Simulation summary

AM05 run on fluorite-type cobalt disilicide, (111) facet, 9.2 Å film finished: calculated VBM–CBM gap = 0.0 eV
DFT-LDA run on CdI2-type magnesium bromide, 2D sheet, 3 layers finished: calculated VBM–CBM gap = 4.3 eV; vs lab value: bulk MgBr2 (P-3m1): band gap 8.2 eV
GGA-PBE run on ordered Ba₀.₅Sr₀.₅O in P4/mmm finished: calculated VBM–CBM gap = 2.2 eV
GGA-PBEsol run on Ta₂NbC₃ in I4/mmm, (001) facet, 20.0 Å film finished: calculated VBM–CBM gap = 0.0 eV
r2SCAN meta-GGA run on FeTeS in Pmn2₁, (010) facet, 14.6 Å film (remark: doubtful) finished: calculated VBM–CBM gap = 0.0 eV
GGA-PBEsol run on o-hafnium oxide in Pca2₁, (100) facet, 7.8 Å film finished: calculated VBM–CBM gap = 4.0 eV; vs lab value: bulk HfO2 (phase not stated): band gap 6.0 eV
r2SCAN+rVV10 run on AlB2-type zirconium diboride, (112̄0) facet, 7.9 Å film finished: calculated VBM–CBM gap = 0.0 eV
HSE06@PBE run on Sb₃GaSeS₃Te₂ in Cm, 2D sheet, 2 layers finished: calculated VBM–CBM gap = 0.5 eV
PBE+D3 run on wurtzite aluminum nitride in P6₃mc, (101̄0) facet, 13.5 Å film finished: calculated VBM–CBM gap = 2.7 eV; vs lab value: bulk AlN (P63mc): band gap 6.02 eV
HSE06@PBE run on ordered Hg₀.₅Zn₀.₅S in P3m1, (112̄0) facet, 3.9 Å film finished: calculated VBM–CBM gap = 3.2 eV
GGA-PBEsol run on LaNi2As2 in P4/nmm, (100) surface, 4.2 Å film finished: calculated VBM–CBM gap = 0.0 eV
PBE0@PBE run on wurtzite CdTe in P63mc, (11-20) surface, 11.7 Å film finished: calculated VBM–CBM gap = 2.7 eV; vs lab value: CdTe (P63mc): band gap 1.47 eV (film, UV-Vis absorption)
HSE06@PBE run on lithium metagermanate in Cmc2₁, (100) facet, 4.8 Å film finished: calculated VBM–CBM gap = 5.5 eV; vs lab value: bulk Li2GeO3 (Cmc21): optical gap 6.0 eV
r2SCAN meta-GGA run on ZrTiNbN₃ in Imm2, (010) facet, 6.6 Å film finished: calculated VBM–CBM gap = 0.0 eV
HSE06 hybrid DFT run on BiScSTe₂ in R3m, 2D sheet, 1 layer finished: calculated VBM–CBM gap = 1.3 eV
GGA-PBEsol run on Sr2PbO4-type cadmium stannate finished: calculated VBM–CBM gap = 0.5 eV
DFT-LDA run on ordered Mg₀.₂₅Cd₀.₂₅Zn₀.₅S in Cm, (010) facet, 9.8 Å film finished: calculated VBM–CBM gap = 2.3 eV
DFT-LDA run on ordered Sn₀.₅Ge₀.₅Se in Pmc2₁ finished: calculated VBM–CBM gap = 0.5 eV
DFT-LDA run on anti-CdI2-type tantalum hemicarbide, (101̄0) facet, 10.7 Å film finished: calculated VBM–CBM gap = 0.0 eV; vs lab value: bulk Ta2C (P-3m1): band gap 0 eV (a metal, no gap)
HSE06@PBE run on ordered In₀.₅Ga₀.₅N in R3m, (112̄0) facet, 8.5 Å film finished: calculated VBM–CBM gap = 1.4 eV; vs lab value: In0.5Ga0.5N (alloy, wurtzite, P63mc): band gap 1.75 eV (film, 295 K, optical absorption)
HSE06 hybrid DFT run on ordered Sn₀.₅Si₀.₅O₂ in P2₁/c, (010) facet, 4.6 Å film finished: calculated VBM–CBM gap = 3.7 eV
PBE0@PBE run on ordered InTe₀.₂₅Se₀.₅S₀.₂₅, 2D sheet finished: calculated VBM–CBM gap = 2.8 eV
GGA-PBEsol run on Y₂Sc₃N₅, (100) slab, about 10 Å thick ({211} on the underlying cubic axes), with In for the outermost Y finished: calculated VBM–CBM gap = 0.0 eV
GGA-PBE run on MgZnO2 in P3m1 finished: calculated VBM–CBM gap = 1.6 eV; vs lab value: Mg0.5Zn0.5O (alloy): band gap 4.5 eV (film, metastable solid solution)
HSE06 hybrid DFT run on γ-stannous fluoride in P4₁2₁2 finished: calculated VBM–CBM gap = 4.2 eV
revPBE run on Mg₂TiGeO₆ in R3 finished: calculated VBM–CBM gap = 3.3 eV
GGA-PBE run on TiTaGe₂Si₂ in C2, (100) facet, 4.2 Å film finished: calculated VBM–CBM gap = 0.0 eV
PW91 run on L10 TiGa in P4/mmm, (110) surface, 9.8 Å film finished: calculated VBM–CBM gap = 0.0 eV
HSE06@PBE run on ordered GaP₀.₂₅As₀.₇₅ in Cm, (010) facet, 6.0 Å film finished: calculated VBM–CBM gap = 1.0 eV; vs lab value: GaP0.25As0.75 (alloy, F-43m): band gap 1.72 eV (film, photoluminescence)
GGA-PBEsol run on Ba2HfZrO6 in P4/mmm finished: calculated VBM–CBM gap = 3.3 eV
PBE+rVV10L run on NbSSe in Pm, sheet, 1 layer finished: calculated VBM–CBM gap = 0.0 eV
DFT-LDA run on YSc₄N₅ in C2/m finished: calculated VBM–CBM gap = 0.0 eV